First-principles data

MgLa3Y2 in P4/mmm, -1.5% uniaxial strain along [110] by DFT-r2SCAN (remark: doubtful: it relaxed to a cell whose proportions differ from the given one's by over 8%) → lowest optical phonon at the zone centre (negative if imaginary) 47.91 cm⁻¹
Mg2ScCu in I4/mmm by DFT-PBEsol (remark: without LO-TO splitting) → highest zone-center phonon 261 cm⁻¹
TiO2(B) in C2/m by r2SCAN+D3(BJ)-ATM → calculated band gap 3.20 eV; vs measured: band gap 3.0 eV (TiO2 (B), n-type)
K2InBiCl6 in R3, [11-20]–[0001] shear strain: +1.12% by DFT-PBEsol (remark: without LO-TO splitting) → highest zone-center phonon 237 cm⁻¹
LaCuAlSi2 in I4mm, lattice parameters set to LaPtAlSi2 values by DFT-PBEsol → resistivity from phonons at 300 K (in the basal plane) 15.53 μΩ cm, resistivity from phonons at 300 K (along c) 54.09 μΩ cm, electron-phonon coupling constant λ 0.438, electrons' mean free path at 300 K 9.245 nm
MgCdZn2Se4 in Amm2 by DFT (LDA) → formation energy -0.72 eV per atom
Li3Au4Zn in P4/mmm by rSCAN → calculated band gap 0.00 eV
AuCd2InS4 in I-42m by SCAN (remark: doubtful: it includes the strain energy of another functional's geometry) → formation energy -0.60 eV per atom
c-BAs, +3% [001] uniaxial strain, lateral dimensions fixed by r2SCAN+D3(BJ)-ATM → energy relative to the unstrained cell 10.91 meV/atom, uniaxial stress, positive in tension 8.490 GPa
3R-MoS2, external pressure of 2 GPa by GFN1-xTB (tight binding) (remark: doubtful: it relaxed to a cell whose proportions differ from the given one's by over 8%; without LO-TO splitting) → highest zone-center phonon 410 cm⁻¹; vs measured: MoS2 (P63/mmc) at ambient pressure: highest zone-centre phonon 470 cm⁻¹ (300 K, infrared reflectivity)
FeNi2S4 in C2/m by DFT-HSE06 (remark: doubtful) → magnetic moment 0.29 μB per atom
MgZnGa in F-43m by GAM → density of states within about 0.2 eV of the Fermi level 0.367 states/eV per atom, mean Fermi velocity 10.28 10⁵ m/s, shear modulus (Hill average) 15.98 GPa, Young's modulus (Hill average) 41.95 GPa, elastic constant C11 50.89 GPa, elastic constant C12 30.61 GPa